Computed values

Fe4Co3Pt in P4/mmm
functional: EAM (force field)
bulk modulus: 214 GPa

BiSbSeTe2 in #8, +4.5% (001) biaxial strain
functional: r2SCAN+D3(BJ)
volume: 33.7 Å³/atom

AgIn in #187
functional: LDA (VWN)
density of states within about 0.2 eV of the Fermi level: 0.288 states/eV per atom
mean Fermi velocity: 11.17 10⁵ m/s

SiO2 in P6222, -2% biaxial strain in the (11-20) plane
functional: r2SCAN+D4
mean electron mass: 0.53 m_e
expt.: SiO2 (amorphous): electron mass = 0.5 m_e (film, tunnelling effective mass, thermally grown thin oxide, Fowler-Nordheim tunnelling)

HgMnS2 in #156, constrained to the HgZnS2 lattice
functional: PBE
largest spin moment on one atom: 4.278 μB

ordered Cd0.25Mg0.75Te in #8
functional: PBEsol
static permittivity: 8.6

CsFeS2 in #71, uniaxial strain ∥ [010]: +1%
functional: r2SCAN+rVV10
remark: doubtful
mean electron mass: 4.65 m_e

ZrSiC2 in P63mc
functional: PET-OMAD-S (machine-learned potential)
volume: 13.2 Å³/atom

LuAgV4O12 in #2, +1% (001) biaxial strain
functional: PBEsol
volume: 14.8 Å³/atom

YScSn in #139
functional: LDA
density of states within about 0.2 eV of the Fermi level: 1.316 states/eV per atom

Mg2Cu in #70
functional: EAM (force field)
remark: doubtful: it relaxed to a cell whose proportions differ from the given one's by over 8%
volume: 19.6 Å³/atom
expt.: volume = 18.22 Å³/atom (diffraction)

BaFCl in #129
functional: PBEsol
volume: 22.5 Å³/atom
expt.: volume = 23.56 Å³/atom (diffraction)

Cd2ZnSe3 in #156
functional: Stillinger-Weber (force field)
volume: 25.9 Å³/atom

ordered Ba0.5Sr0.5F2 in #74
functional: HSE06@PBE
calculated band gap: 8.36 eV

TiMoSe3Te, 2D sheet
functional: PBEsol
energy of formation: -0.69 eV/atom

ordered TaS0.25Se1.75 in #156
functional: PBE+D3(BJ)
density: 8.724 g/cm³
mean distance to the nearest neighbour: 2.573 Å
lattice constant a: 3.410 Å
lattice constant c: 24.74 Å
mean distance from the Ta site to its 6 nearest neighbours: 2.580 Å

rosiaite-type calcium metaantimonate, +2.4% (10-10) biaxial strain
functional: HSEsol
calculated smallest direct gap: 4.635 eV

LuIn2GaO6 in #187
functional: PBE
lowest optical phonon at the zone centre (negative if imaginary): 56.76 cm⁻¹
mean electronic relative permittivity: 4.638
long-wavelength refractive index (mean over directions): 2.154

InTe (indium(II) telluride) in #12
functional: LDA
remark: doubtful
shear modulus (Hill average): 16.71 GPa
Young's modulus (Hill average): 42.16 GPa
Poisson's ratio (Hill average): 0.262

Nb2O5 (diniobium pentoxide) in #59
functional: PBE0@PBE
calculated band gap: 4.87 eV
expt.: Nb2O5 (phase not stated): band gap = 3.4 eV (approximate)

CaPbZr2O6 in #99
functional: PBE
volume: 14.7 Å³/atom

Cd3MgS3Se in P3m1
functional: PET-OMat-S (machine-learned potential)
shear modulus (Hill average): 16.91 GPa
Young's modulus (Hill average): 45.68 GPa
elastic constant C11: 74.60 GPa
elastic constant C12: 42.38 GPa
elastic constant C13: 35.83 GPa
elastic constant C33: 81.57 GPa

WS3 (tungsten(VI) sulfide) in #113
functional: MACE-MPA-0+D3(BJ) (machine-learned potential)
volume: 26.2 Å³/atom

hcp elemental iron
functional: PET-MAD-S 1.6 (machine-learned potential)
lowest optical phonon at the zone centre (negative if imaginary): 247.5 cm⁻¹

InSbSeTe2, 2D sheet, constrained to the BiSbSeTe2 lattice
functional: HSE06
remark: doubtful
ionization energy: 5.91 eV

GeSc2Se2Te2 in #44
functional: B3LYP
calculated band gap: 1.52 eV

ordered HgS0.25Se0.75 in #6
functional: PBEsol
lowest optical phonon at the zone centre (negative if imaginary): 17.33 cm⁻¹

1T-platinum(IV) selenide, -2% (0001) biaxial strain
functional: PBE+D3(BJ)
volume: 19.5 Å³/atom
expt.: unstrained PtSe2 (P-3m1): volume = 20.18 Å³/atom (diffraction)

WTiMo2Se8 in Pm
functional: PBE+D3(BJ)
density of states within about 0.4 eV of the Fermi level: 0.421 states/eV per atom

Si4GeSn3 in P2, +0.75% shear strain between [001] and [010]
functional: PBEsol
density of states within about 0.2 eV of the Fermi level: 0.041 states/eV per atom
energy relative to the unstrained cell: 0.204 meV/atom
shear stress: 0.345 GPa

rock-salt calcium monoselenide in #225
functional: PW91
calculated band gap: 2.07 eV
expt.: band gap = 3.85 eV (NaCl type, single crystal, 2 K, indirect, X conduction band to Gamma valence band)

GaB2N3 in Imm2
functional: LDA
remark: doubtful: it includes the strain energy of another functional's geometry
energy of formation: -1.13 eV/atom